With DFT (LDA), we obtain for MnPtCu₂ [P4/mmm] a lowest zone-center optical phonon frequency (negative if imaginary) of 139.8 cm^-1.

Calculations on Ti₃Cu [Pm3̄m] (-1% biaxial strain in the (110) plane) with WC yield a density of states within about 0.2 eV of the Fermi energy of 1.624 states/eV per atom and a Fermi velocity averaged over the Fermi surface of 1.679 10⁵ m/s.

Calculations on CaBiO₃ [R3̄] with DFT (r2SCAN) yield a heat of formation of -2.0 eV per atom.

Calculations on ScTa6Nb2 [P-3m1] (+2% uniaxial strain along [11-20]) with DFT (PBEsol) yield a cell volume per atom of 18 Å^3/atom.

With EAM (force field), we obtain for Ta3Mo4 [I4mm] an elastic Debye temperature θD of 347.2 K.

With DFT (LDA), we obtain for half-Heusler MgCuSb [F-43m] (-1.5% biaxial strain in the (001) plane) (remark: without LO-TO splitting) a highest Γ-point phonon frequency of 232 cm^-1.

Calculations on VNiGe [P4/nmm] with DFT (r2SCAN) yield a cell volume per atom of 13 Å^3/atom.

With DFT (r2SCAN), we obtain for CaCoIn₂ [Cmcm] (on the lattice of CaIrIn2) a density of states within about 0.2 eV of the Fermi energy of 0.773 states/eV per atom.

With PET-OMat-S (machine-learned potential), we obtain for Pb4SnSe3Te2 [R3m] (+1.5% biaxial strain in the (11-20) plane) a cell volume per atom of 32 Å^3/atom.

With optPBE-vdW, we obtain for PtRh₃Al [Imm2] a density of states within about 0.2 eV of the Fermi energy of 1.044 states/eV per atom.

Calculations on In₂BP₂As [Cm] with hybrid DFT (HSE06) yield a computed minimum vertical band gap of 0.909 eV.

Calculations on infinite-layer LaNiO₂ with OFR2 yield a net magnetization of 0.2 μ_B/atom.

With optB88-vdW, we obtain for PdSe₂ [Pa3̄] (remark: doubtful: it includes the strain energy of another functional's geometry) a heat of formation of -0.2 eV per atom.

With MACE-MPA-0 (machine-learned potential), we obtain for HfGeO₄ [Cmmm] (-3.6% biaxial strain in the (100) plane) an E_strain of 46.19 meV per atom and a direction-averaged in-plane stress σip (positive for tension) of -19.72 GPa.

Calculations on CdRh₂Se₄ [C2/m] with PBEsol+DMFT yield a largest lasting magnetic moment of any d shell in the paramagnetic regime of 0.039 Bohr magnetons and a largest instantaneous d-shell magnetic moment of 1.177 Bohr magnetons.

Calculations on K2NiF4-type Ba₂ZrO₄ (+1.5% shear strain between [001] and [100]) with hybrid DFT (HSE06) yield a computed minimum vertical band gap of 4.816 eV, an E_strain of 0.570 meV per atom and a shearing stress (τ) of 0.722 GPa.

With hybrid DFT (HSE06), we obtain for B1 MgTe (-0.5% uniaxial strain along [001]) a cell volume per atom of 26 Å^3/atom. In the lab, unstrained MgTe (P63mc) shows a volume of 33.00 Å³/atom (diffraction).

Calculations on ScIn₂S₄ [Imma] with MACE-MPA-0 (machine-learned potential) (remark: without LO-TO splitting) yield a highest Γ-point phonon frequency of 256 cm^-1.

With DFT (PBEsol), we obtain for Pd₇Al [I4/mmm] a computed bandgap energy of 0.0 eV.

Calculations on Rb₂TiBr₅ [P4/mmm] with DFT (r2SCAN) yield a computed bandgap energy of 0.0 eV.

With hybrid DFT (HSE06), we obtain for Mn₂Ir₃Ge [P3̄m1] (at 6 GPa) a net magnetization of 1.5 μ_B/atom.

With DFT (PBEsol), we obtain for Ga₃Al₃P₄As₂ [P3m1] a cell volume per atom of 21 Å^3/atom.

With PET-OMat-S (machine-learned potential), we obtain for Y₂BiS [Fd3̄m] a Hill shear modulus of 36.13 GPa, an E_VRH of 91.30 GPa, an elastic stiffness coefficient c11 of 151.7 GPa, an elastic stiffness coefficient c12 of 20.62 GPa, an elastic stiffness coefficient c44 of 23.70 GPa and a VRH Poisson's ratio of 0.263.

Calculations on Ag2ZnCl4 [Aem2] with GFN1-xTB (tight binding) yield a CBM effective mass of 0.91 m0.

With SG4, we obtain for Ti₂Ni₂SiGe [P2₁/m] (remark: doubtful: the average over energy may be far from the value at the Fermi level itself, and can even change the other way) a density of states within about 0.4 eV of the Fermi energy of 0.549 states/eV per atom.

With DFT (PBEsol), we obtain for Ag₂ZnSnS₄ [P4̄2c] (remark: doubtful: the gap is so narrow that the bands may be inverted) a CBM effective mass of 0.07 m0.

Calculations on Ba₂AuAg₃Ge₄ [P4̄m2] with PET-OMAD-S (machine-learned potential) yield an elastic stiffness coefficient c44 of 22.00 GPa, a VRH Poisson's ratio of 0.340, a longitudinal sound speed in the polycrystalline material of 3.458 km/s, a transverse acoustic velocity vT in polycrystalline form of 1.704 km/s and an elastic Debye temperature θD of 202.5 K.

Calculations on PdCu8 [I4/mmm] (+2.4% uniaxial strain along [001]) with DFT (PBEsol) yield a computed bandgap energy of 0.0 eV.

Calculations on Zr₂TiS₃Se₃ [R3] with vdW-DF3-opt2 (remark: doubtful: the gap is so narrow that the bands may be inverted) yield a CBM effective mass of 0.60 m0.

Calculations on fct CoPt (-1.5% biaxial strain in the (001) plane) with DFT (PBEsol) yield a strain along the (001) plane normal of 1.522 %.

With DFT (PBEsol), we obtain for Ru₂PtCu₄Al₃ [P3m1] (on the lattice of Co2PtCu4Al3) a density of states within about 0.2 eV of the Fermi energy of 0.697 states/eV per atom.

With DFT (r2SCAN), we obtain for Ba₂SbTaO₆ [C2/m] (remark: doubtful) a directionally averaged hole effective mass (harmonic mean) of 0.331 m0.